## rhombohedral ReAg$_2$Cl$_6$ in R$\bar{3}$, #148, 2D sheet, thickness 1 layer
r²SCAN+rVV10 results
ionization potential: 6.71 eV

## zinc blende HgTe (110) surface, 9.4 Å thick film
DFT-HSE06 results
ionization potential: 5.43 eV
experiment: HgTe (F-43m): ionisation energy = 5.5 eV (photoelectric threshold)

## cuprite Cu$_2$O (111) surface, 7.3 Å thick film
PBE+U results
ionization potential: 5.00 eV
experiment: ionisation energy = 5.78 eV ((111) face, 90 K, 6 eV laser photoemission)

## cubic RuTe$_2$ (001) surface, 6.5 Å thick film
DFT-PBE results
ionization potential: 4.76 eV

## rutile-type ZrO$_2$ (001) surface, 4.9 Å thick film
LAK results
ionization potential: 4.98 eV

## rhombohedral InGaS$_2$ in R3m, #160, 2D sheet, 4 layers thick
HSE06@PBE results
remark: doubtful
ionization potential: 5.66 eV

## monoclinic AlNbO$_4$ (100) surface in C2/m, #12, 11.6 Å thick film
DFT-PBE results
ionization potential: 7.69 eV

## trigonal MgHgZnTe$_3$ (11$\bar{2}$0) surface in P3m1, #156, 4.5 Å thick film
DFT-PBEsol results
ionization potential: 5.48 eV